w-indium mononitride / PBE / polycrystalline shear modulus in the Voigt-Reuss-Hill approximation 51.02 GPa / VRH-averaged elastic modulus E 133.1 GPa / elastic constant C11 187.0 GPa / elastic constant C12 84.80 GPa / elastic constant C13 71.72 GPa / elastic constant C33 191.0 GPa [experiment: C12 104 GPa (wurtzite, 300 K); InN (P63mc): C11 225 GPa (film, grazing-incidence inelastic x-ray scattering), C13 108 GPa (film, grazing-incidence inelastic x-ray scattering), C33 265 GPa (film, grazing-incidence inelastic x-ray scattering)]